{"formula": "ordered Ga₀.₅Al₀.₅N", "sg": "R3m, rhombohedral", "case": "biaxially strained by +3% in the (0001) plane", "xc": "DFT-PBE", "out-of-plane strain normal to (0001) [%]": -1.081}
{"formula": "Ta₂WCN₂", "sg": "Pm, monoclinic", "case": "biaxially strained by +1.2% in the (010) plane", "xc": "PET-MAD-S 1.6 (machine-learned potential)", "E(ε) − E(0) [meV atom⁻¹]": 6.037, "average in-plane stress (σ_xx + σ_yy)/2 (tensile > 0) [GPa]": 7.273}
{"formula": "NiPS₃", "sg": "C2/m, monoclinic", "case": "+3% axial strain in the [100] direction", "xc": "DFT (r2SCAN)", "remark": "not the ground state", "maximum atom-resolved spin moment [μB]": 1.374, "experimental value": "unstrained NiPS3 (C2/m): ordered moment = 1.05 μB (for Ni, by neutron diffraction)"}
{"formula": "half-Heusler HfNiSi", "xc": "DFT-PBE", "formation enthalpy [eV/atom]": -0.8}
{"formula": "ZrPCl", "sg": "P3m1, trigonal", "xc": "PBE+D3(BJ)", "frequency of the lowest Γ-point optical mode (negative values denote imaginary frequencies) [1/cm]": 134.0, "direction-averaged optical dielectric constant": 9.934, "zero-frequency electronic refractive index (directional average)": 3.152}
{"formula": "ordered Ga₀.₅Al₀.₅Sb", "sg": "P3m1, trigonal", "xc": "DFT (r2SCAN)", "remark": "doubtful: it includes the strain energy of another functional's geometry", "formation enthalpy [eV/atom]": -0.3}
{"formula": "Cd₆SSe₂Te₃", "sg": "P3m1, trigonal", "xc": "DFT (r2SCAN)", "effective mass of electrons [mₑ]": 0.09}
{"formula": "Pb₂TiVO₆", "sg": "P4/mmm, tetragonal", "xc": "DFT (LDA)", "net spin moment [μB/atom]": 0.1}
{"formula": "ScB₃N₄", "sg": "P-6m2, hexagonal", "xc": "r²SCAN+rVV10", "remark": "doubtful: it includes the strain energy of another functional's geometry", "formation enthalpy [eV/atom]": 0.1}
{"formula": "Ti2V2WMo", "sg": "C2/m", "xc": "DFT-PBE", "computed band gap [eV]": 0.0}
{"formula": "Sr2ZnMoO6", "sg": "Fm-3m", "xc": "DFT-PBEsol", "volume per atom [Å3/atom]": 12, "experimental value": "Sr2ZnMoO6 (I4/m): volume = 12.46 Å³/atom (diffraction)"}
{"formula": "CdAlS2Cl", "sg": "P2/m", "xc": "DFT (r2SCAN)", "unit-cell edge length a [Å]": 4.332, "unit cell dimension b [Å]": 3.450, "unit-cell parameter c [Å]": 7.794, "mass per unit volume [g/cc]": 3.464, "avg. NN distance r_NN [Å]": 2.444, "β (conventional cell) [degrees]": 100.5}
{"formula": "antifluorite Li2S", "sg": "Fm-3m", "xc": "GW (G0W0@PBEsol)", "computed band gap [eV]": 5.0}
{"formula": "wurtzite GaP", "sg": "P63mc", "case": "-0.75% biaxial strain in the (0001) plane", "xc": "DFT-PBE", "computed band gap [eV]": 1.4, "experimental value": "GaP (P63mc): band gap = 2.19 eV (nanostructure, film, 10 K, photoluminescence excitation)"}
{"formula": "ordered Sc₀.₅Al₀.₅N", "sg": "P3m1, trigonal", "case": "in the GaAlN₂ lattice", "xc": "DFT (LDA)", "frequency of the lowest Γ-point optical mode (negative values denote imaginary frequencies) [1/cm]": 178.7}
{"formula": "KMnS₂", "sg": "C2/c, monoclinic", "case": "+1.6% axial strain in the [100] direction", "xc": "SevenNet-l3i5 (machine-learned potential)", "volume per atom [Å3/atom]": 24}
{"formula": "TiSn₃S₄Se₄", "sg": "C2/m, monoclinic", "case": "-1.2% axial strain in the [001] direction", "xc": "PET-OMat-S (machine-learned potential)", "E(ε) − E(0) [meV atom⁻¹]": 0.799, "longitudinal stress in uniaxial tension (+) or compression (−) [GPa]": -0.838}
{"formula": "Hf₂ZrTiO₈", "sg": "P-42m, tetragonal", "case": "+2.4% biaxial strain parallel to (001), zero out-of-plane strain", "xc": "HSEsol", "computed band gap [eV]": 5.0}
{"formula": "TiO₂ (anatase)", "xc": "MS2", "computed band gap [eV]": 2.5, "experimental value": "band gap = 3.2 eV (anatase, bulk)"}
{"formula": "BeCd2ZnSe4", "sg": "Pm", "case": "+1.5% biaxial strain in the (100) plane", "xc": "PBE+D3", "harmonic average of the effective mass of holes over crystal directions [mₑ]": 0.273}
{"formula": "InTe", "sg": "P6₃/mmc, hexagonal", "case": "-3.6% biaxial strain parallel to (0001), zero out-of-plane strain", "xc": "PBEsol+D3(BJ)", "E(ε) − E(0) [meV atom⁻¹]": 23.36, "average in-plane stress (σ_xx + σ_yy)/2 (tensile > 0) [GPa]": -3.403}
{"formula": "PbSn₄S₅", "sg": "I4/mmm, tetragonal", "xc": "PET-OMAD-S (machine-learned potential)", "remark": "without LO-TO splitting", "highest optical phonon frequency at Γ [1/cm]": 206}
{"formula": "wurtzite ZnS", "sg": "P6₃mc, hexagonal", "case": "uniaxial strain ∥ [11-20]: +2.4%, transverse dimensions constant", "xc": "DFT-PBEsol", "frequency of the lowest Γ-point optical mode (negative values denote imaginary frequencies) [1/cm]": 68.31}
{"formula": "LaIn₂Sn", "sg": "P4/mmm, tetragonal", "case": "biaxially strained by +0.5% in the (110) plane", "xc": "DFT-PBE", "E(ε) − E(0) [meV atom⁻¹]": 0.378, "average in-plane stress (σ_xx + σ_yy)/2 (tensile > 0) [GPa]": 0.443}
{"formula": "Ge₂NBr", "sg": "Pmn2₁, orthorhombic", "xc": "rev-vdW-DF2", "mass per unit volume [g/cc]": 5.135, "avg. NN distance r_NN [Å]": 2.177, "unit-cell edge length a [Å]": 3.464, "unit cell dimension b [Å]": 10.63, "unit-cell parameter c [Å]": 4.201, "⟨d⟩ from the Br site to its 2 NNs [Å]": 2.668}
{"formula": "CoNiSi₄", "sg": "C2/m, monoclinic", "case": "biaxially strained by -2.4% in the (001) plane", "xc": "DFT-PBEsol", "longest Ni–X distance (X = first-shell neighbor) [Å]": 2.340, "out-of-plane strain normal to (001) [%]": 2.492}
{"formula": "MnTe", "sg": "Cmcm", "xc": "DFT-PBEsol", "formation enthalpy [eV/atom]": 0.0, "experimental value": "MnTe (NiAs type, P63/mmc): formation enthalpy = -111.3 kJ/mol"}
{"formula": "LaLuO₃", "sg": "P3m1, trigonal", "xc": "DFT-PBEsol", "Voigt–Reuss–Hill shear modulus [GPa]": 30.30, "isotropic Young's modulus in the Voigt–Reuss–Hill (VRH) scheme [GPa]": 84.67, "second-order elastic constant C11 [GPa]": 225.2, "second-order elastic constant C12 [GPa]": 157.6, "second-order elastic constant C13 [GPa]": 90.88}
{"formula": "Ga₅AlN₆", "sg": "P3m1, trigonal", "xc": "SevenNet-l3i5 (machine-learned potential)", "formation enthalpy [eV/atom]": -0.7}
{"formula": "CdNi₂O₄", "sg": "I4₁/amd, tetragonal", "xc": "DFT-PBEsol", "net spin moment [μB/atom]": 0.3}
{"formula": "CoPdNi₂", "sg": "Pmm2, orthorhombic", "case": "biaxially strained by -1.2% in the (010) plane", "xc": "DFT-PBEsol", "density of electronic states g(E) within roughly 0.2 eV on either side of the Fermi level [states/eV per atom]": 1.396, "average electron speed at the Fermi level [10⁵ m/s]": 2.210, "electron spin polarization in an energy window around E_F [%]": -78.27, "maximum atom-resolved spin moment [μB]": 1.783, "E(ε) − E(0) [meV atom⁻¹]": 4.179, "average in-plane stress (σ_xx + σ_yy)/2 (tensile > 0) [GPa]": -4.955}
{"formula": "HfZrSn₂Se₈", "case": "two-dimensional (2D) nanosheet, uniaxial Δa/a_0 = -2.4%, with a the shortest lattice vector", "xc": "DFT-PBEsol", "remark": "doubtful", "E(ε) − E(0) [meV atom⁻¹]": 2.760}